First-principles data

low cristobalite (SiO₂) by PBEsol+D3(BJ) (remark: without LO-TO splitting) -> highest phonon wavenumber at q = 0 (without LO–TO splitting) 1106 cm-1; vs lab value: highest zone-centre phonon = 1196 cm⁻¹ (powder, infrared spectroscopy)
fluorite CaF₂ by SevenNet-0 (machine-learned potential) -> min. optical phonon freq. at Γ (imag. as negative) 203.5 cm-1
LaFe4Sb12 (space group Im-3), +2.25% biaxial strain in the (111) plane by MACE-MPA-0 (machine-learned potential) -> strain energy 11.27 meV per atom, average in-plane normal stress (+ tensile, − compressive) 3.400 GPa
ScSi2NbO8 (space group I-4m2) by DFT (PBE) -> theoretical smallest direct gap 3.018 eV
Ru3Rh (space group Pm-3m), +2% biaxial strain in the (110) plane by DFT (PBE) -> electronic density of states near the Fermi level (within about 0.2 eV) 1.077 states/eV per atom, mean Fermi speed 5.680 10⁵ m/s, strain energy 21.76 meV per atom, average in-plane normal stress (+ tensile, − compressive) 11.90 GPa
Sn₃SeO₆ (space group P1̄), under biaxial strain of -0.8% in the (001) plane by rev-vdW-DF2 -> electron band mass 0.68 m₀
Mg₃B₂S₆ (space group Pnnm) by DFT (PBE) -> V/N 18.6 Å³/atom
δ-NbN, external pressure of 1.5 GPa by DFT (PBEsol) -> V/N 10.4 Å³/atom; vs lab value: NbN (Fm-3m) at ambient pressure: volume = 10.50 Å³/atom (diffraction)
SnSSe, sheet by RPBE (remark: doubtful) -> electron affinity χ 5.46 eV
Cs2AgYBr6 (space group P4/mmm), P4/mmm order with 67% unlike pairs by DFT (PBEsol) -> V/N 34.4 Å³/atom
V₂MnRu (space group P4/mmm) by SevenNet-l3i5 (machine-learned potential) -> min. optical phonon freq. at Γ (imag. as negative) 146.7 cm-1
Li2AuAgSn2 (space group P-6m2), +1% biaxial strain in the (0001) plane by PET-OMAD-S (machine-learned potential) -> V/N 19.3 Å³/atom